First-principles data

Task: estimate the HSE06 result for ScIrCo2 in P4/mmm (on the lattice of ScIrRh2).
Answer: theoretical band-gap energy 0.0 eV

Q: What does PBEsol give for CdZn in Pm-3m?
A: The density ρ is 8.218 g cm⁻³, the avg. NN distance r_NN is 2.858 Å, the a-axis length is 3.300 Å and the average distance from the Cd site to its 8 nearest neighbors is 2.858 Å.

Q: What does HSEsol give for Ta₂PdS₆ in C2/m (+1% biaxial strain in the (100) plane)?
A: The theoretical band-gap energy is 0.3 eV.
As measured, Ta2PdS6 (C2/m) has a band gap of 0.82 eV (nanostructure, 3 layers).

Task: estimate the PBEsol result for KAgZn2F6 in P4/mmm (remark: doubtful).
Answer: hole effective mass (harmonic mean over directions) 1.193 m_e

Q: What does r2SCAN give for Sc₃Y₂Ga₂N₇ in R3m (on the lattice of Sc3In2Ga2N7)?
A: The hole effective mass (harmonic mean over directions) is 0.607 m_e.

Q: What does r2SCAN+D3(BJ) give for C₁₆H₁₆N₂Se₄ in P-1?
A: The density ρ is 2.176 g cm⁻³, the avg. NN distance r_NN is 1.216 Å, the a-axis length is 6.091 Å, the b lattice parameter is 7.929 Å, the c lattice constant is 9.319 Å and the average first-shell bond length around the Se site is 1.875 Å.

Q: What does PBEsol give for CaSc₂HfO₆ in P4/mmm (remark: doubtful)?
A: The hole effective mass (harmonic mean over directions) is 0.876 m_e.

Task: estimate the PBEsol+U result for thortveitite-type Mn₂V₂O₇ (-2.4% biaxial strain in the (001) plane).
Answer: mean atomic volume 12 Å3/atom
Experimentally, unstrained Mn2V2O7 (C2/m) has a volume of 12.85 Å³/atom (diffraction).

Q: What does mBEEF give for Ba₄Zn₂Al in R-3m?
A: The average DOS within approximately ±0.2 eV of the Fermi level is 0.847 states/eV per atom.

Q: What does rVV10 give for TiNb₃S₄Se₄ in P3m1?
A: The mean atomic volume is 22 Å3/atom.

Task: estimate the r2SCAN result for PtPd₅ in C2/m.
Answer: a-axis length 4.794 Å, b lattice parameter 8.312 Å, c lattice constant 4.789 Å, density ρ 13.40 g cm⁻³, avg. NN distance r_NN 2.759 Å and β (conventional cell) 109.3 °

Q: What does HSE06 give for NiMoO₄ in Cmcm (spins up-down-up-down)?
A: The highest spin magnetic moment among all atomic sites is 1.707 μ_B and the total energy relative to the ferromagnetically initialised calculation is -6.500 meV per Ni atom.
As measured, NiMoO4 (C2/m) has an ordered moment of 1.45 μB (for Ni, 1.5 K, neutron powder diffraction).

Task: estimate the MS2 result for In₄NP₂As in P3m1 (remark: doubtful: it includes the strain energy of another functional's geometry).
Answer: E_form 0.0 eV per atom

Q: What does SCAN+rVV10 give for Y₂AuIr in Fm-3m?
A: The average DOS within approximately ±0.2 eV of the Fermi level is 0.457 states/eV per atom and the average v_F is 7.617 10⁵ m/s.

Task: estimate the r2SCAN result for TiTa2VC3 in R3m.
Answer: a-axis length 3.074 Å, c lattice constant 29.73 Å, density ρ 10.17 g cm⁻³ and avg. NN distance r_NN 2.129 Å

Q: What does rev-vdW-DF2 give for HfNAt in Pmmn?
A: The E_form is -1.5 eV per atom.

Q: What does HSE06 give for Sc3PtAu2 in P4/mmm?
A: The incompressibility is 123 GPa.

Task: estimate the r2SCAN+D3(BJ) result for V₂TeSe₆ in P-31m.
Answer: density ρ 5.729 g cm⁻³, avg. NN distance r_NN 2.555 Å, a-axis length 6.426 Å, c lattice constant 5.701 Å and average distance from the V site to its 6 nearest neighbors 2.533 Å

Q: What does r2SCAN give for KMg₄PAs₂ in P4/mmm (at 4 GPa)?
A: The mean atomic volume is 22 Å3/atom.

Q: What does r2SCAN give for CaRhIn₂ in Cmcm?
A: The mean atomic volume is 22 Å3/atom.

Task: estimate the MS-B86bl result for Zr5WZn2 in I4/mmm.
Answer: mean atomic volume 19 Å3/atom

Q: What does vdW-DF give for stibivanite (Sb₂VO₅) in C2/c (spins ferromagnetic)?
A: The E_form is -1.8 eV per atom.

Q: What does PBEsol give for Zr₄CN in I-4m2?
A: The mean atomic volume is 16 Å3/atom.

Q: What does AM05 give for Ag₂FeCuAs₂O₈ in P-4 (remark: doubtful: the cells may be in different spin or electronic states, so their differences needn't come from the stated change)?
A: The average DOS within approximately ±0.4 eV of the Fermi level is 0.347 states/eV per atom and the degree of spin polarisation around E_F is -38.92 %.